DFT results

Q: What does HSE06 hybrid DFT give for ilmenite-type MgTiO3 (-3% uniaxial strain along [0001])?
A: The cell volume per atom is 10.0 Å3/atom.
When unstrained MgTiO3 (R-3) is measured, the volume is 10.26 Å³/atom (diffraction).

Q: What does DFT (PBEsol) give for rhombohedral FeCuO3 in R-3?
A: The E_f is -1.03 eV atom⁻¹.

Task: estimate the evGW0@r2SCAN result for 2H-YCuO2 in P63/mmc (-1.5% biaxial strain in the (0001) plane).
Answer: theoretical band gap 4.11 eV
Experimentally, unstrained YCuO2 (phase not stated) has an optical gap of 3.5 eV.

Q: What does r2SCAN meta-GGA give for hexagonal Mo2TiN in P63/mmc?
A: The density of states within about 0.2 eV of the Fermi energy is 0.634 states/eV per atom.